Calculated properties

HfGeO<sub>4</sub> (space group Cmmm, No. 65), under +1.8% shear between [001] and [100] by GW (G₀W₀@PBE) -> calculated E<sub>g</sub> (direct) 3.269 eV
HfGe<sub>2</sub>Si<sub>3</sub>N<sub>8</sub> (space group Cm, No. 8) by DFT (PBE) -> calculated E<sub>g</sub> (direct) 1.581 eV
GaAl<sub>2</sub>As<sub>3</sub> (space group P3m1, No. 156), uniaxially strained by +1.6% along [1-100], zero transverse strain by GW (G₀W₀@PBE) -> calculated E<sub>g</sub> (direct) 1.769 eV
InAu7O4 (space group C2/m), +3% biaxial strain in the (100) plane, other dimensions held by HSE06@PBE -> calculated E<sub>g</sub> (direct) 1.470 eV
quartz (SiO<sub>2</sub>) (space group P3<sub>2</sub>21, No. 154), at p = 4.5 GPa by HSE06@PBE -> calculated E<sub>g</sub> (direct) 8.376 eV; vs experiment: SiO2 (P42/mnm) at ambient pressure: optical gap = 8.75 eV (single crystal, 290 K, optical absorption threshold)
Ga<sub>2</sub>Al<sub>2</sub>PAs<sub>3</sub> (space group P-4m2, No. 115) by HSE06@PBE -> calculated E<sub>g</sub> (direct) 1.928 eV
SiC (space group R-3m) by HSE03 -> calculated E<sub>g</sub> (direct) 2.455 eV; vs experiment: SiC (3C, F-43m): smallest direct gap = 6.0 eV (298 K)
ordered Sn<sub>0.4</sub>Si<sub>0.6</sub> (space group Cm, No. 8), ε<sub>biax</sub> = +2% in the (001) plane by DFT (PBEsol) (remark: doubtful: the gap is so narrow that the bands may be crossed or inverted) -> calculated E<sub>g</sub> (direct) 0.130 eV
In<sub>2</sub>GaAl<sub>3</sub>P<sub>6</sub> (space group Cm, No. 8) by HSE06@PBE -> calculated E<sub>g</sub> (direct) 2.348 eV
Ge<sub>2</sub>SnMgO<sub>4</sub> (space group P4mm, No. 99), at p = 1.5 GPa by HSE06@PBE -> calculated E<sub>g</sub> (direct) 2.668 eV
WMo2Si6 (space group C222) by HSE06 hybrid DFT -> calculated E<sub>g</sub> (direct) 1.059 eV
InAl2AsP2 (space group Cm) by HSE06@PBE -> calculated E<sub>g</sub> (direct) 2.409 eV